DFT results

compound; symmetry; system; theory; remark; strong optical absorption onset E_onset at 10 μm⁻¹ [eV]; reflectance (589 nm) [%]; refractive index at 589 nm; 589 nm extinction coefficient; refractive index at 193 nm; 193 nm extinction coefficient; expt.
TaBiBa2O6; C2/m; -; GW (G₀W₀@HSE06); -; 4.514; 14.32; 2.218; 0.000; 2.819; 1.256; -
rhombohedral LaAlO3; R-3c; +3% shear strain between [0001] and [11-20]; DFT-PBEsol; -; 4.894; 14.86; 2.255; 0.000; 2.435; 0.685; unstrained LaAlO3 (R-3c): refractive index 2 (at 1240 nm, spectroscopic ellipsometry)
BAl2N2As; P3m1; -; DFT-HSE06; -; 4.176; 18.88; 2.537; 0.010; 2.707; 1.352; -
MgTe; F-43m; -3% uniaxial strain along [111]; DFT (LDA); -; 3.442; 22.14; 2.777; 0.002; 1.451; 2.535; -
In2Sc2As3F3; C2; on the lattice of Sc2In2P3F3; DFT-PBEsol; -; 1.313; 42.48; 3.677; 1.922; 1.328; 1.665; -
MnHgMg2Te4; P3m1; -; DFT-r2SCAN; not the ground state; 2.527; 23.56; 2.865; 0.234; 1.671; 2.066; -
Mg2SiO4; P-3m1; -2.25% uniaxial strain along [1-100]; DFT-HSE06; -; 7.797; 5.418; 1.607; 0.000; 1.761; 0.000; unstrained Mg2SiO4 (olivine): refractive index 1.651 (at 589 nm, mean index)
GaAuOS; P21/c; -; DFT-r2SCAN; -; 3.254; 19.50; 2.582; 0.000; 1.913; 1.590; -
HgGeS; P3m1; -; rev-vdW-DF2; -; 1.568; 40.91; 3.685; 1.731; 1.244; 2.114; -
ordered Mg0.5Hg0.25Zn0.25S; Cm; -3% biaxial strain in the (010) plane; DD-RSH-CAM; -; 3.763; 14.94; 2.260; 0.000; 2.542; 0.558; -
PtAl2SrO6; R-3; -; DFT-r2SCAN; -; 4.526; 11.75; 2.043; 0.000; 1.154; 1.594; -
AuRhGeS4; Imma; -; DFT-PBEsol; -; 1.218; 44.13; 4.194; 1.747; 1.985; 1.879; -
C5N4; R3c; +3% biaxial strain in the (11-20) plane, other dimensions held; rev-vdW-DF2; -; 6.001; 7.830; 1.777; 0.000; 3.180; 0.684; -
α-Li3N; -; -; B1WC; -; 2.757; 18.16; 2.485; 0.002; 1.009; 0.537; refractive index 2.12 (at 589 nm, only one index listed)
Mg2PN3; Cmc21; +1.5% uniaxial strain along [001]; RS-DDH; -; 7.007; 9.880; 1.917; 0.000; 2.333; 0.002; -
ordered In0.6Al0.4Sb; R3m; -; r²SCAN-L; -; 1.689; 43.11; 4.306; 1.458; 0.725; 2.042; -
Li3AsO4; P-43n; -1.5% biaxial strain in the (001) plane; PBE0-1/3; -; 8.469; 5.408; 1.606; 0.000; 1.744; 0.000; -
AlLiCs2H6; Fm-3m; on the lattice of Rb2LiAlH6; DFT-HSE06; -; 5.523; 10.90; 1.986; 0.000; 2.567; 0.940; -
CdSiP2; P-4m2; -; DFT-HSE06; -; 2.950; 26.88; 3.140; 0.197; 2.310; 2.785; CdSiP2 (I-42d): refractive index 3.414 (at 632.8 nm, in the basal plane, 300 K)
SiBr4; I-43m; -; HSE06+D3; -; 6.322; 5.839; 1.637; 0.000; 2.175; 0.156; -
Au2CdSiS3Se; Cm; -; evGW0@r²SCAN; -; 3.180; 23.47; 2.878; 0.037; 2.158; 1.587; -
downeyite (SeO2); -; -; r²SCAN+D3(BJ); -; 4.390; 13.26; 2.145; 0.000; 1.959; 1.228; refractive index 1.76 (at 589 nm)
Al2In3NSb4; C2; -; DFT-HSE06; -; 1.539; 38.78; 3.901; 1.211; 1.158; 2.383; -
TiSnPb2O6; P4/mmm; -; DFT-HSE06; -; 4.335; 18.23; 2.490; 0.000; 2.496; 1.856; -